{"formula": "LiMgH₃", "sg": "R3c", "case": "(101̄7) slab", "xc": "DFT (r2SCAN)", "γ_surf [J/m^2]": 0.74}
{"formula": "Si3B4", "sg": "Cmcm", "xc": "DFT (r2SCAN)", "volumetric mass density [g/cm3]": 2.54, "energy above the convex hull of competing phases [meV atom⁻¹]": 266, "cohesive energy per atom [eV/atom]": 5.31, "density of states at the Fermi energy [per eV per atom]": 0.17}
{"formula": "Zr₅Pb₃Si", "sg": "P6₃/mcm", "case": "(0001) slab", "xc": "DFT (r2SCAN)", "vacuum work function [eV]": 3.48}
{"formula": "orthorhombic LaYO₃", "sg": "Pnma", "xc": "DFT (r2SCAN)", "mean sound velocity (Debye average) [km s⁻¹]": 3.67, "maximum speed of sound in any direction [km s⁻¹]": 6.56, "minimum sound velocity over all directions [km s⁻¹]": 3.02, "polycrystalline specific acoustic impedance ρv_L [MRayl]": 37.2, "amorphous limit of the lattice thermal conductivity at 300 K from the Cahill model [W m⁻¹ K⁻¹]": 1.00}
{"formula": "RuAl₂Si", "sg": "C2/m", "xc": "DFT (r2SCAN)", "magnetic moment per atom [μB per atom]": 0.00}
{"formula": "NbAsS5", "sg": "P1", "xc": "r2SCAN+rVV10", "volumetric mass density [g/cm3]": 3.49, "energy above the convex hull of competing phases [meV atom⁻¹]": 47, "cohesive energy per atom [eV/atom]": 4.17}
{"formula": "Sr3LaScN4", "sg": "P21/c", "xc": "DFT (r2SCAN)", "average volume per atom [Å3/atom]": 19.7}
{"formula": "Pt₃AlO₂", "sg": "P3̄m1", "case": "(011̄2) slab", "xc": "DFT (r2SCAN)", "γ_surf [J/m^2]": 1.54}
{"formula": "BaRuF5", "sg": "P212121", "case": "gap: HSE06, wavelength: 589, thickness: 500", "xc": "r2SCAN with independent particles and HSE06's gap, at 589 nm", "refractive index at 589 nm (for photon energies below the direct gap)": 1.78, "birefringence at 589 nm (if below the direct band gap)": 0.112}
{"formula": "K₂CuBi", "sg": "Cmcm", "case": "(110) slab", "xc": "DFT (r2SCAN)", "γ_surf [J/m^2]": 0.28}
{"formula": "anti-CdCl2-type Cs₂O", "sg": "R3̄m", "xc": "SCAN", "average volume per atom [Å3/atom]": 33.6, "experimental value": "volume 33.10 Å³/atom (diffraction)"}
{"formula": "B₈O₃S₆", "sg": "C2", "xc": "r2SCAN+rVV10", "volumetric mass density [g/cm3]": 2.27, "energy above the convex hull of competing phases [meV atom⁻¹]": 28, "cohesive energy per atom [eV/atom]": 5.63}
{"formula": "MgMo₂O₇", "sg": "P2₁/c", "xc": "r2SCAN+rVV10", "formation energy [eV/atom]": -2.32}
{"formula": "Mn3FeGe3", "sg": "P4/nmm", "xc": "DFT (r2SCAN)", "maximum local magnetic moment [μB]": 3.52, "volume magnetization μ0M [T]": 0.71, "magnitude of the spin polarisation of the Fermi-level density of states [%]": 50, "energy by which FM order is favored over the best competing order [meV per magnetic atom]": -6}
{"formula": "YScVO₄", "sg": "Pnma", "xc": "r2SCAN+U", "magnetic moment per atom [μB per atom]": 0.00}
{"formula": "Na₃Li₂Fe₃Zr₂Ti₂O₁₅", "sg": "P321", "xc": "DFT (r2SCAN)", "maximum local magnetic moment [μB]": 3.59, "volume magnetization μ0M [T]": 0.00, "energy by which FM order is favored over the best competing order [meV per magnetic atom]": -348}